Within DFT-HSE06, Rb2H2Te [C2/c] is found to have a calculated smallest direct gap of 3.931 eV.
SrAgBi (110) [F-43m, no. 216] (slab thickness = 7.5 Å) was studied in r2SCAN+D3(BJ), where its calculated smallest direct gap equals 0.607 eV.
Within DFT (LDA), the (111) face of cesium hexachlorocerate(IV) [Fm-3m, no. 225] (slab thickness = 18.3 Å) is found to have a calculated smallest direct gap of 1.844 eV.
KGaPo2 [I4/mcm, no. 140] was studied in HISS, where its calculated smallest direct gap equals 1.427 eV and its hole mass (harmonic mean over directions) equals 0.489 m_e.
Within DFT-HSE06, Cs2GeCl4Br2 (101) [I4/mmm, no. 139] (slab thickness = 11.9 Å) is found to have a calculated smallest direct gap of 3.182 eV.
Within DFT-HSE06, ordered Mg0.25Zn0.75O [P21/m, no. 11] is found to have a calculated smallest direct gap of 3.454 eV. In the lab, Mg0.25Zn0.75O (alloy, wurtzite, P63mc) shows a band gap of 3.8 eV (film, 300 K, optical absorption).
Within DFT-HSE06, Pb3CdSeTe3 [Cm, no. 8] is found to have a calculated smallest direct gap of 1.244 eV and a hole mass (harmonic mean over directions) of 0.269 m_e.
magnesium cyanamide (110) [I-42d, no. 122] (slab thickness = 15.8 Å) was studied in DFT-PBEsol (remark: doubtful: the cells may differ in a second way, such as a distortion that only some of them made, so their differences needn't come from the stated change), where its calculated smallest direct gap equals 4.091 eV.
Na5HCl4 (100) [I4/mmm, no. 139] (slab thickness = 7.8 Å) was studied in DFT-HSE06, where its calculated smallest direct gap equals 4.809 eV.
ordered In0.2Al0.8P0.2Sb0.8 (100) [I-4, no. 82] (slab thickness = 9.6 Å) was studied in WC, where its calculated smallest direct gap equals 0.630 eV.
The (110) surface of Sb2OS2 [Cmc21] (7.4 Å film) was studied in DFT-HSE06, where its calculated smallest direct gap equals 2.936 eV.
ordered Si0.5Ge0.25Sn0.25 (100) [Ama2, no. 40] (slab thickness 8.0 Å, H-passivated) was studied in sX-LDA, where its calculated smallest direct gap equals 1.226 eV.
Cs4ZnAs2 (11-20) [R-3m, no. 166] (slab thickness = 9.2 Å) was studied in DFT-HSE06, where its calculated smallest direct gap equals 0.850 eV.
Within DFT-PBEsol, W2RuSe4 (010) [P-1, no. 2] (slab thickness = 13.2 Å) is found to have a calculated smallest direct gap of 0.565 eV.
Within HSE12, the (010) surface of BaMgF4 [Cmc21] (7.3 Å film) is found to have a calculated smallest direct gap of 9.135 eV. When bulk BaMgF4 (Cmc21) is measured, the optical gap is 9.5 eV (absorption onset from transmission and excitation spectra).
ordered CuIn0.5Ga0.5SeTe (100) [C2, no. 5] (slab thickness = 14.7 Å) was studied in DFT-HSE06, where its calculated smallest direct gap equals 1.685 eV.
AgBi2Se3Cl (010) [P21/m, no. 11] (slab thickness = 10.2 Å) was studied in DFT-HSE06, where its calculated smallest direct gap equals 1.745 eV.
Within HSE12, a free-standing 2D crystal of zirconium diselenide [P63mc, no. 186] (number of layers: 4) is found to have a calculated smallest direct gap of 2.068 eV and a hole mass (harmonic mean over directions) of 0.201 m_e. Experimentally, bulk ZrSe2 (P-3m1) has a smallest direct gap of 1.61 eV.
YAl3O6 (100) [C2/c, no. 15] (slab thickness = 9.6 Å) was studied in DFT-HSE06, where its calculated smallest direct gap equals 4.142 eV.
Within HISS+SOC, the (100) surface of Cs2CuAuBr6 [I4/mmm] (3.8 Å film) is found to have a calculated smallest direct gap of 2.020 eV.
Within DFT-HSE06, Ga2Si2O7 [C2/m, no. 12] is found to have a calculated smallest direct gap of 5.733 eV.
Within DFT-HSE06, the (100) surface of TlSe-type InGaTe2 [I4/mcm] (16.5 Å film) is found to have a calculated smallest direct gap of 0.532 eV.
Within DFT-HSE06, RbTlCdSe2 (010) [C2/m, no. 12] (slab thickness = 8.8 Å) is found to have a calculated smallest direct gap of 2.534 eV.
The (100) surface of RbO4Br [Pnma] (4.7 Å film) was studied in N12-SX, where its calculated smallest direct gap equals 6.235 eV.
aluminum sulfide [C2/m, no. 12] was studied in TM, where its calculated smallest direct gap equals 1.874 eV. As measured, Al2S3 (P61) has a band gap of 4.1 eV.
The (100) surface of Al5P3Sb2 [Imm2] (8.1 Å film) was studied in DFT-HSE06, where its calculated smallest direct gap equals 1.810 eV.
Within TASK, MgPb4S2Se3 (11-20) [R3m, no. 160] (slab thickness = 6.2 Å) (remark: doubtful: the cells may differ in a second way, such as a distortion that only some of them made, so their differences needn't come from the stated change) is found to have a calculated smallest direct gap of 1.510 eV.
ordered K0.5Na0.5TlO (010) [Cm, no. 8] (slab thickness = 5.3 Å) was studied in DFT-HSE06, where its calculated smallest direct gap equals 1.506 eV.
Within DFT (LDA), K2TlVSe4 [I-42m, no. 121] is found to have a calculated smallest direct gap of 1.148 eV.
ordered Rb0.8K0.2F (100) [I4/m, no. 87] (slab thickness = 8.8 Å) was studied in DFT-HSE06, where its calculated smallest direct gap equals 6.305 eV.
Within DFT-HSE06, ordered Mg0.5Zn0.5S (010) [Pnma, no. 62] (slab thickness = 7.3 Å) (remark: doubtful: the cells may differ in a second way, such as a distortion that only some of them made, so their differences needn't come from the stated change) is found to have a calculated smallest direct gap of 3.918 eV.
β-lead dioxide (110) [P42/mnm, no. 136] (slab thickness = 10.6 Å) was studied in optB86b-vdW (remark: doubtful: the gap is so narrow that the bands may be crossed or inverted), where its calculated smallest direct gap equals 0.057 eV.